formula & symmetry & system & functional & remark & result & experiment \\
\hline
Ti3Fe5 & Im-3m & - & PBEsol & - & magnetic moment per atom 0.5 μ_B/atom & - \\
MgIr6Ga6 & P6/mmm & pressurized to 16 GPa & PBEsol & - & unit-cell edge length a 5.273 Å; cell length c 7.875 Å; mass density 13.98 g/cm³; average nearest-neighbour interatomic distance 2.491 Å; minimum first-shell coordination distance d_min of Ir 2.471 Å; longest Ir bond length in the first coordination shell 2.746 Å & - \\
Cu2CoSnS4 (CCoTS) & Fmm2 & - & MACE-MPA-0 (machine-learned potential) & - & volume 19 A^3/atom & Cu2CoSnS4 (I-42m): volume = 19.63 Å³/atom (diffraction) \\
Li2TaVO6 & R3 & - & TPSS & doubtful: it includes the strain energy of another functional's geometry & E_f -2.5 eV atom⁻¹ & - \\